compound; symmetry; system; method; remark; volume [Å³ per atom]; experiment
ScNaS2; R-3m; -; r2SCAN0; -; 19.9; -
Cu3Al; I4/mmm; -; LDA; -; 11.6; -
HfZrTaN3; C2/c; -; vdW-DF3-opt2; -; 11.4; -
ZrNb2CN2; I4/mmm; -; r2SCAN+D3(BJ)+SOC; -; 11.3; -
GeS2; P3121; -; HSE06; -; 23.6; GeS2 (I-42d): volume 22.88 Å³/atom (diffraction)
Al3P2As; I-4m2; (001) in-plane biaxial strain of +1.5%; Hartree-Fock; -; 22.1; -
Cd3Hg5S6Se2; P3m1; -; r2SCAN; -; 26.6; -
SrCuSi; I41md; -; AM05; -; 21.6; -
Cr6PdPtN2; Fm-3m; -; r2SCAN; -; 11.0; -
CaFeO2; C2/m; -; PBEsol; -; 11.2; CaFeO2 (P4/mmm): volume 12.69 Å³/atom (diffraction)
Sn7C; P-43m; -; r2SCAN; -; 29.7; -
ZnTl2SnSb4; I-42m; -; PBEsol; -; 33.8; -
TiMoGe4; F222; -; HSE06; -; 15.3; -
TiCl2; R3m; -; rVV10; -; 19.5; -
GeSi2; I-4m2; -; LDA; -; 20.7; -
ScAgSiSn; Pmmm; -; LAK; -; 20.0; -
wurtzite BeTe; P63mc; (11-20) in-plane biaxial strain of +0.75%; GFN1-xTB (tight binding); -; 21.7; -
SrCd2InSn; Fmm2; -; rMS-RPBEl; -; 28.1; -
KRbIn2As2O; Cm; -; r2SCAN; -; 26.9; -
Mn2CSb; P63/mmc; -; mBEEF; -; 13.3; -
Co2InGe2; P-3m1; -; SCAN; -; 14.8; -
RaSrS2; R-3m; -; SCAN+rVV10; -; 31.3; -
Cd3SeTe2; P63mc; -; PET-MAD-S 1.6 (machine-learned potential); -; 33.1; -
HgIn4Sb4S; R3m; -; HSE06; -; 33.5; -
Sr2BiSbO6; C2/m; -; PBEsol; -; 14.7; -
Ga4BAs3Sb2; R3m; -; r2SCAN; -; 23.3; -
MoCo3; I4/mmm; -; r2SCAN; doubtful; 11.5; MoCo3 (P63/mmc): volume 11.69 Å³/atom (diffraction)
ScInS3; R3c; -; r2SCAN; -; 21.8; -
Li2BeZnSb2; P-4m2; -; PET-OMat-S (machine-learned potential); -; 20.1; -
InSbO3; R3m; at 6 GPa; AM05; -; 14.7; -
L12 VIr3; -; -; MACE-MPA-0 (machine-learned potential); -; 14.2; volume 13.83 Å³/atom (diffraction)
CuBi2CrO6; C2/m; -; PBEsol; doubtful; 12.0; -